crystal  symmetry  system  theory  remark  computed Eg [eV]  measured
W₄AlC₂As  P-6m2, No. 187  -  MS2  -  0.00  -
TaPd₂Pt  P4/mmm, No. 123  -  revTPSS  -  0.00  -
BaCa₄O₅  C2/m, No. 12  lattice fixed to that of BaSr₄O₅  LDA  -  3.08  -
Sn₃PO₄F₃  R3, No. 146  -  LDA  -  3.68  optical gap 4.31 eV (at room temperature, by diffuse reflectance, on a powder)
Sc2CdIn  Fm-3m  -  HSE  -  0.00  -
La₂PbSnO₆  R-3, No. 148  -  HSE  -  3.39  -
MgY3N  Pm-3m  +3% biaxial strain in the (001) plane  WC  -  0.00  -
CaZrPbO₅  P-1, No. 2  -  HSE  -  3.01  -
Sc₂TiGeO₇  Cm, No. 8  -  DSH  -  7.56  -
ZrRhAuZn  I-4m2, No. 119  -  HSEsol  -  0.00  -
MgNb₂O₆  C2/m, No. 12  -  PBEsol+U  doubtful: the cells may differ in a second way, such as a distortion that only some of them made, so their differences needn't come from the stated change  3.88  MgNb2O6 (Pbcn): optical gap 4.2 eV (single crystal, 15 K, optical absorption edge)
LuFCl₂  C2/c, No. 15  -  r2SCAN-L  -  5.28  -
Ag₂InGaSe₄  I-42m, No. 121  -  HISS  -  1.19  AgGa0.5In0.5Se2 (alloy, I-42d): band gap 1.4 eV (optical transmission edge)
MgScPt  I4mm  on the lattice of MgScNi  LDA  -  0.00  -
SrSnO₃  Imma, No. 74  shear strain of +4.5% between the [001] and [100] directions  LC-ωPBE  -  9.04  unstrained SrSnO3 (Pnma): band gap 4.16 eV
BaSb₂Al₂O₇  R32, No. 155  -  TPSSh  -  4.16  -